| compound | symmetry | expt. | functional | volume per atom [Å³ per atom] |
|---|---|---|---|---|
| LiZrPdIn intermetallic | F-43m | - | SCAN | 17 |
| TiSe | Pnma | volume = 17.56 Å³/atom (diffraction) | hybrid DFT (HSE06) | 17 |